Q: What does mBJ give for InLiH2F2 in R3m?
A: The hole effective mass m<sub>h</sub>* harmonically averaged over directions is 1.259 m0.

Q: What does DFT-PBEsol give for titanium trialuminide in P4/mmm, tetragonal?
A: The mass per unit volume is 3.313 g cm⁻³, the mean NN distance is 2.776 Å, the lattice parameter a is 2.776 Å, the unit cell dimension c is 8.381 Å and the mean distance d<sub>avg</sub> of the 12 nearest atoms from the Ti site is 2.806 Å.
As measured, TiAl3 (I4/mmm) has a density of 3.4 g/cm³.

Task: estimate the DFT-PBE result for a free-standing 2D crystal of ordered In<sub>0.375</sub>Ga<sub>0.625</sub>Se (biaxial in-plane strain ε = -2%).
Answer: hole effective mass m<sub>h</sub>* harmonically averaged over directions 7.468 m0, strain energy 6.543 meV per atom and mean in-plane stress (σ<sub>xx</sub> + σ<sub>yy</sub>)/2 (negative in compression) -1.644 N/m

Q: What does PBE+D3(BJ) give for Sb<sub>2</sub>AsPF in C2/m, monoclinic (+1% isotropic strain within the (001) plane)?
A: The V/N is 22 Å3/atom.

Q: What does PBE+D3(BJ) give for Zn<sub>2</sub>BiBr (zinc bismuth bromide) in R-3m, rhombohedral?
A: The DOS within ~0.2 eV of E<sub>F</sub> is 0.305 states/eV per atom and the Fermi-surface average of v<sub>F</sub> is 8.003 10⁵ m/s.

Q: What does DFT-PBEsol give for CoPd<sub>2</sub>NiGe<sub>4</sub> (cobalt palladium nickel germanide) in Pm, monoclinic (+1% isotropic strain within the (001) plane)?
A: The V/N is 15 Å3/atom.

Q: What does PBE0@PBE give for RbLaAsCl in R3m, rhombohedral (cell parameters taken from CsLaAsCl)?
A: The calculated E<sub>g</sub>^dir is 3.417 eV.

Q: What does HSE06@PBE give for HfSi<sub>7</sub>C<sub>8</sub> in P3m1, trigonal?
A: The calculated E<sub>g</sub>^dir is 1.827 eV.

Q: What does DFT-r2SCAN give for CuAu-ordered AgInSe2 in P-4m2 (remark: without LO-TO splitting)?
A: The highest Γ-point phonon frequency is 210 1/cm.
Measurements on AgInSe2 (I-42d) find a highest zone-centre phonon of 219 cm⁻¹ (single crystal, polarised far-infrared reflectivity at room temperature).

Task: estimate the DFT-PBEsol result for MnSnNP in P3m1, trigonal (uniaxially strained by +1% along [1-100]).
Answer: DOS within ~0.2 eV of E<sub>F</sub> 0.512 states/eV per atom, Fermi-surface average of v<sub>F</sub> 3.069 10⁵ m/s, spin polarization near the Fermi level -26.66 %, highest spin magnetic moment among all atomic sites 2.022 Bohr magnetons, strain energy 0.462 meV per atom and uniaxial tensile stress (negative in compression) 0.944 GPa

Task: estimate the GW (G₀W₀@PBE) result for Li2RhAlO4 in P-3m1.
Answer: calculated band gap E<sub>g</sub> 2.3 eV

Task: estimate the optB86b-vdW result for half-Heusler MgNiBi in F-43m, cubic.
Answer: DOS within ~0.2 eV of E<sub>F</sub> 0.488 states/eV per atom and Fermi-surface average of v<sub>F</sub> 6.623 10⁵ m/s

Q: What does DFT-PBEsol give for MoIrGe in P4/nmm?
A: The V/N is 15 Å3/atom.

Task: estimate the DFT-PBE result for intermetallic Ru<sub>2</sub>Cu<sub>3</sub> in R-3m, rhombohedral (remark: doubtful: it includes the strain energy of another functional's geometry).
Answer: ΔH<sub>f</sub> 0.1 eV atom⁻¹

Q: What does PW91 give for CdS in P63mc?
A: The electron effective mass is 0.12 m0.
In experiments on CdS (hexagonal, P63mc), the electron mass is 0.21 m_e.

Task: estimate the DFT-r2SCAN result for TiTaVSi<sub>6</sub> (titanium tantalum vanadium silicide) in P2, monoclinic (+1% isotropic strain within the (100) plane).
Answer: V/N 14 Å3/atom